Simulation summary

Formula	Space group	Case	Method	Remark	Result	experiment
In4Ni2Y	I4/mmm	-	r²SCAN	-	E_f -0.10 eV/atom	-
O5PbZnZr	P-1	-	GGA-PBEsol	-	calculated VBM–CBM gap 1.16 eV	-
gallium arsenate	I-4	-	HISS	-	calculated VBM–CBM gap 6.52 eV	-
In2NiSc3	P4/mmm	-	PET-OMat-S (machine-learned potential)	-	shear modulus (VRH average) 42.51 GPa; polycrystalline Young's modulus (Hill) 107.8 GPa; C11 131.0 GPa; C12 51.15 GPa; C13 57.22 GPa; C33 104.4 GPa	-
AuBi3Cu2Mg6	Immm	-	PET-MAD-S 1.6 (machine-learned potential)	-	atomic volume 22.1 A^3/atom	-
AuPdY2	Fm-3m	-	r²SCAN	-	density of states N(E) averaged over approximately EF ± 0.2 eV 0.643 states/eV per atom; Fermi velocity averaged over the Fermi surface 6.101 10⁵ m/s; isotropically averaged Drude plasma energy 6.092 eV; bulk resistivity × MFP, directional mean 9.344 10⁻¹⁶ Ω m²	-
Ba2CdZn	P4/mmm	-	PET-OMat-S (machine-learned potential)	-	lowest zone-centre optic mode frequency (negative when imaginary) 37.37 cm-1	-
Br4InKTl2	P2/m	-	GGA-PBEsol	without LO-TO splitting	ω_max(Γ) 118 cm-1	-
wolframite-type scandium niobate	P2/c	-	r²SCAN-L	-	atomic volume 11.7 A^3/atom	-
As4Mg2PbSn3	Pm	-	MACE-MPA-0 (machine-learned potential)	-	K0 38 GPa	-
BrF2IRb2	Cmcm	-	HSE	-	E_f -1.88 eV/atom	-
Mg6SSe2Te3	Pm	(100)-plane biaxial strain: +2.4%	GGA-PBEsol	without LO-TO splitting	ω_max(Γ) 316 cm-1	-
Al2GaN3	I-4m2	uniaxially strained by -4.5% along [001], zero transverse strain	PET-OMat-S+D3(BJ) (machine-learned potential)	-	E(ε) − E(0) 19.61 meV per atom; uniaxial stress σ (positive in tension) -12.90 GPa	-
CaCu4La	Imm2	-	GGA-PBEsol	-	K0 70 GPa	-
germanium monoxide	P2_13	-	PBEsol on HSE06 bands + spin-orbit coupling	-	μn (directional avg., T = 300 K) 24.22 cm²/(V s)	-
Cl4Cu2KTl	I222	-	HSE	doubtful	effective mass of electrons 0.69 m₀	-
Li3Se2TaTe2	Cmm2	-	HSE	-	atomic volume 33.7 A^3/atom	-
La3AlC	Pm-3m	-	LDA (VWN)	-	density of states N(E) averaged over approximately EF ± 0.4 eV 0.854 states/eV per atom	-
Mg3N6Ti2Zr	C2/m	-	r²SCAN-L	-	calculated VBM–CBM gap 0.73 eV	-
CaBi2HfO6	R3	-1.2% biaxial strain in the (0001) plane	BEEF-vdW	-	calculated VBM–CBM gap 3.23 eV	-
Na2LiCe3S6	C2/m	-	HSE	-	total magnetic moment per atom 0.25 μ_B/atom	-
Bi6Ca4O13	Amm2	P = 15 GPa	TASK	-	calculated smallest direct gap 2.711 eV	Bi6Ca4O13 (Amm2) at ambient pressure: band gap = 2.82 eV (powder, diffuse reflectance)
Hf2ZrS4Se2	P3m1	-	r²SCAN+D3(BJ)	without LO-TO splitting	ω_max(Γ) 336 cm-1	-
Zr2CuAl	Pmmm	-	SCAN	-	E_f -0.31 eV/atom	-